When La5V2O12 (C2/m) (without spin polarization) is calculated with mBEEF (remark: doubtful: it includes the strain energy of another functional's geometry), the relative energy vs. FM start is 164.3 meV per V atom. When SeS2 (R-3m) is calculated with r²SCAN+D3(BJ), the formation energy per atom is 0.3 eV per atom. When Ag5Al3 (P3m1) is calculated with DFT-HSE06 (remark: doubtful), the density of states within about 0.2 eV of the Fermi energy is 0.213 states/eV per atom. When LaAgGe2Al (I-4m2) is calculated with DFT-PBEsol, the bulk elastic modulus is 85 GPa. We ran BEEF-vdW on Y4Hf3Zr3O18 (Cm) (at 2.5 GPa) (remark: doubtful) and found that its me* is 1.03 m_0. When Ca2Rh3Pt (R-3m) is calculated with optB88-vdW, the density of states within about 0.2 eV of the Fermi energy is 0.817 states/eV per atom. When BaCrS2 (P4/nmm) (-1.5% equibiaxial strain in (001)) is calculated with TM, the atomic volume is 23 Å3/atom. We ran OFR2 on ThCr2Si2-type BaPd2As2 (I4/mmm) and found that its atomic volume is 21 Å3/atom. When La4PdPtAl2 (Pmm2) is calculated with DFT-r2SCAN, the formation energy per atom is -0.7 eV per atom. When WRh7 (Fm-3m) is calculated with GFN1-xTB (tight binding), the polycrystalline longitudinal sound velocity is 5.183 km s⁻¹, the polycrystalline transverse sound velocity is 2.802 km s⁻¹ and the Debye temperature (elastic) is 382.5 K. We ran LDA+U on monoclinic iron(III) niobate (P2/c) (+1% equibiaxial strain in (001)) and found that its magnetic moment is 0.8 Bohr magnetons per atom. We ran PBEsol+DMFT on Mn2V2O7 (C2/c) and found that its largest local d moment surviving at long times in the paramagnet is 4.761 Bohr magnetons and its maximum short-time (τ = 0) d-shell moment is 4.787 Bohr magnetons. When W2Co3Cu (R-3m) (using the Nb2Co3Cu cell parameters) is calculated with AM05, the calculated energy band gap is 0.0 eV. When SbPOCl8 (Pnma) (at 1.5 gigapascals) is calculated with r²SCAN+D3(BJ), the atomic volume is 24 Å3/atom. Measurements on SbPOCl8 (Pnma) at ambient pressure find a volume of 26.86 Å³/atom (diffraction). We ran DFT-r2SCAN on Sc5MnPd4 (P4/mmm) (antiferromagnetic order between adjacent (100) planes) and found that its magnetic moment is 0.0 Bohr magnetons per atom. When Sc2RuRhCo4C2 (I4/mmm) is calculated with PET-OMat-S (machine-learned potential), the bulk elastic modulus is 205 GPa. When bismuth niobate (BiNbO4) (P-1) is calculated with DFT-PBEsol, the me* is 0.96 m_0. We ran r²SCAN+D3(BJ) on C2N4O4S3 (C2/c) and found that its hole conductivity effective mass (directional harmonic mean) is 3.285 m_0. When Ga5Al3Bi8 (R3m) is calculated with DFT-HSE06 (remark: doubtful: it includes the strain energy of another functional's geometry), the formation energy per atom is 0.0 eV per atom. When Sr3Ca3Si10 (C2) is calculated with PET-OMat-S (machine-learned potential), the formation energy per atom is -0.3 eV per atom. We ran MS2 on manganese germanium nitride (MnGeN2) (P6_3/mmc) and found that its calculated energy band gap is 0.0 eV. When MnGeN2 (Pna21) is measured, the band gap is 2.5 eV (powder, diffuse reflectance). When K4BeAsP (R3m) is calculated with PET-OMat-S (machine-learned potential), the shear modulus (VRH average) is 8.07 GPa, the Hill-averaged Young's modulus is 20.80 GPa, the elastic stiffness c11 is 29.92 GPa, the elastic stiffness c12 is 10.25 GPa, the elastic stiffness c13 is 6.59 GPa and the elastic stiffness c33 is 41.47 GPa. When AgF2H (R-3m) is calculated with SevenNet-0 (machine-learned potential), the bulk elastic modulus is 36 GPa. When RbCs5As2 (P3m1) is calculated with DFT (LDA), the formation energy per atom is -0.4 eV per atom. We ran DFT-PBEsol on NiAg2Mn2O6 (R3) (at 2 gigapascals) and found that its me* is 1.30 m_0. We ran QSGW on SiGeO4 (I-4) and found that its calculated Eg^dir is 9.800 eV and its median optical excitation energy is 17.35 eV. We ran r²SCAN+D3(BJ) on Sb3S3O2 (I4/mmm) (-4.5% biaxial strain in the (001) plane, other dimensions held) and found that its calculated energy band gap is 0.0 eV. We ran mBEEF on C34H20F4O2 (P-1) (at 1.5 gigapascals) (remark: doubtful) and found that its hole conductivity effective mass (directional harmonic mean) is 1.602 m_0. We ran HSEsol on La3Cu3Sb4 (I-43d) (at 6 GPa) and found that its calculated Eg^dir is 0.632 eV and its median optical excitation energy is 2.535 eV. We ran DFT-r2SCAN on PtPd4Ag3Au (Imm2) (+3.38% shear, axes [001] and [100]) and found that its mean nearest-neighbour (NN) spacing is 2.769 Å, its minimum first-shell distance around Ag is 2.770 Å and its longest Ag–X distance (X = first-shell neighbor) is 2.907 Å. When zinc selenide (ZnSe) (P6_3/mmc) is calculated with WC, the density of states within about 0.2 eV of the Fermi energy is 0.160 states/eV per atom and the mean Fermi speed is 3.390 10⁵ m/s. We ran DFT-r2SCAN on Li4RuO4 (I4/m) and found that its atomic volume is 10 Å3/atom.